Task: estimate the LAK result for the lithium platinum carbide Li2PtC2 [P-3m1, #164].
Answer: atomic volume 14.0 A^3/atom

Task: estimate the vdW-DF result for HAsTe3 [R-3, #148] (at 2 GPa).
Answer: atomic volume 25.4 A^3/atom

Q: What does MACE-MPA-0 (machine-learned potential) give for the sodium bismuth sulfide NaBiS2 [R-3m, #166]?
A: The atomic volume is 24.5 A^3/atom.

Task: estimate the DFT (PBE) result for monoclinic Ba2BiTaO6.
Answer: atomic volume 16.2 A^3/atom

Task: estimate the WC result for the zirconium tungsten nitride ZrWN [P4/nmm, #129].
Answer: atomic volume 14.3 A^3/atom

Task: estimate the DFT (PBEsol) result for the copper aluminum germanide Cu6AlGe [Pmm2, #25] (-2% biaxial strain in the (100) plane).
Answer: atomic volume 11.8 A^3/atom

Task: estimate the AM05 result for MgZnPI [P3m1, #156] (+1.6% biaxial strain in the (0001) plane).
Answer: atomic volume 28.8 A^3/atom

Task: estimate the MACE-MPA-0 (machine-learned potential) result for the barium lead titanium oxide BaPbTi2O6 [P4/mmm, #123].
Answer: atomic volume 12.8 A^3/atom

Q: What does DFT (PBEsol) give for YLuSi2O7 [C2/m, #12]?
A: The atomic volume is 12.8 A^3/atom.

Q: What does DFT (PBEsol) give for CsCl-type CsI [Pm-3m, #221]?
A: The atomic volume is 45.7 A^3/atom.
When it is measured, the volume is 47.62 Å³/atom (diffraction).

Q: What does DFT (PBEsol) give for Ti2Pt2SiGe [P-4m2, #115] (-1.2% uniaxial strain along [100])?
A: The atomic volume is 16.9 A^3/atom.

Task: estimate the PBE+D3(BJ) result for ordered OsSe1.5Te0.5 [P3m1, #156].
Answer: atomic volume 21.1 A^3/atom